According to r²SCAN, Ce1 Na3 S6 Y2 (No. 12) has an atomic volume of 23.4 A^3/atom.
According to r²SCAN, Cu2 Ga2 La1 Y2 (No. 166) has an atomic volume of 22.7 A^3/atom.
According to r2SCAN+U, Mo2 O11 P3 (No. 5) has an atomic volume of 13.5 A^3/atom.
At the r²SCAN level, Ca3 Zn4 Zr1 (No. 123) shows an atomic volume of 22.4 A^3/atom.
At the r2SCAN+rVV10 level, C8H20S2Si2 (P-1) shows an atomic volume of 9.9 A^3/atom.
According to r²SCAN, F5 Gd1 Pb1 (No. 15) has an atomic volume of 14.4 A^3/atom.
When Ga4 Na1 Nd1 S8 (Fddd) is measured, the volume is 21.97 Å³/atom (diffraction). At the r²SCAN level, Ga4 Na1 Nd1 S8 (No. 70) shows an atomic volume of 22.4 A^3/atom.
According to r²SCAN, CuAu5 (Amm2) has an atomic volume of 16.7 A^3/atom.
According to r²SCAN, ZrTiIn2 (P4/mmm) has an atomic volume of 20.7 A^3/atom.
According to r²SCAN, Ag1 Ir3 Y4 (No. 166) has an atomic volume of 20.7 A^3/atom.
Experiment gives Na2BaCuV2O8 (C2/c) a volume of 13.44 Å³/atom (diffraction). According to r2SCAN+U, Na2BaCuV2O8 (C2/c) has an atomic volume of 13.3 A^3/atom.
According to r2SCAN+rVV10, Bi3 In5 S12 (No. 230) has an atomic volume of 24.3 A^3/atom.